Computed values

PBE gives AlB2-type ScB2 [P6/mmm] an electronic DOS in a window of about ±0.2 eV centered on the Fermi energy of 0.310 states/eV per atom and an average band velocity magnitude at EF of 5.955 10⁵ m/s.
AM05 predicts that hexagonal ScAuGe [#186] ((0001) biaxial strain, ε = -3%) (remark: doubtful) has an electronic DOS in a window of about ±0.2 eV centered on the Fermi energy of 0.189 states/eV per atom.
r2SCAN predicts that WC-type molybdenum monocarbide (pressure: 5 GPa) has an electronic DOS in a window of about ±0.2 eV centered on the Fermi energy of 0.183 states/eV per atom and an average band velocity magnitude at EF of 5.989 10⁵ m/s.
PBEsol predicts that L12 ScGa3 [#221] has an electronic DOS in a window of about ±0.2 eV centered on the Fermi energy of 0.434 states/eV per atom, an arithmetic mean of the Voigt and Reuss shear moduli of 43.87 GPa, a VRH-averaged elastic modulus E of 111.9 GPa, an elastic stiffness coefficient c11 of 146.7 GPa, an elastic stiffness coefficient c12 of 51.19 GPa and an elastic stiffness coefficient c44 of 41.46 GPa.
r2SCAN predicts that tetragonal Ti3NbCN3 [#99] (in the Ti3HfCN3 lattice) has an electronic DOS in a window of about ±0.2 eV centered on the Fermi energy of 0.412 states/eV per atom.
r2SCAN predicts that V [Im-3m] has an electronic DOS in a window of about ±0.2 eV centered on the Fermi energy of 1.663 states/eV per atom, an average band velocity magnitude at EF of 4.140 10⁵ m/s, a Drude plasma energy ħω_p averaged over directions of 8.227 eV and a mean ρ0 × λ over crystal directions of 3.512 10⁻¹⁶ Ω m². In experiments on it, the plasma energy is 5.16 eV (Drude fit by eye to infrared optical constants).
r2SCAN gives hexagonal TiWRuC [#186] an electronic DOS in a window of about ±0.2 eV centered on the Fermi energy of 0.621 states/eV per atom.
PBEsol gives hexagonal HfC2 [#191] an electronic DOS in a window of about ±0.2 eV centered on the Fermi energy of 0.273 states/eV per atom and an average band velocity magnitude at EF of 8.927 10⁵ m/s.